Calculated properties

1. PdAu (Imma): EAM (force field) volume per atom 15.8 Å³/atom
2. Fe₃PdPtNi (P3m1, #156): LDA volume per atom 12.2 Å³/atom
3. Lu₂YN₃ (Immm, #71): PBE volume per atom 13.9 Å³/atom
4. MgLa₆Al (P4/mmm, #123): PBEsol volume per atom 30.3 Å³/atom
5. Cu₂InGaO₄ (Pmma, #51), uniaxial strain ∥ [001]: +3%: PBE volume per atom 13.1 Å³/atom
6. GaAlN₂ (P3m1, #156), under biaxial strain of +0.75% in the (0001) plane: MACE-MPA-0+D3(BJ) (machine-learned potential) volume per atom 11.1 Å³/atom
7. NaH₄N₃C₃O₄ (P1̄, #2): PBE+D3(BJ) volume per atom 9.9 Å³/atom; vs observed: volume = 9.97 Å³/atom (296 K, diffraction)
8. WMoS₄ (P6̄m2, #187), under 0.5 GPa pressure: PBE+D3(BJ) volume per atom 17.2 Å³/atom
9. WMoSe2Te2 (P-6m2), +1% biaxial strain in the (0001) plane: MACE-MPA-0+D3(BJ) (machine-learned potential) volume per atom 22.6 Å³/atom
10. VPtNi (Imm2, #44): MACE-MPA-0 (machine-learned potential) volume per atom 13.2 Å³/atom
11. Hf₂TiN₃ (I4/mmm, #139): PET-OMat-S (machine-learned potential) volume per atom 11.1 Å³/atom
12. TaWMo₂P₄ (Cm, #8), under biaxial strain of -1% in the (100) plane: PBE volume per atom 14.7 Å³/atom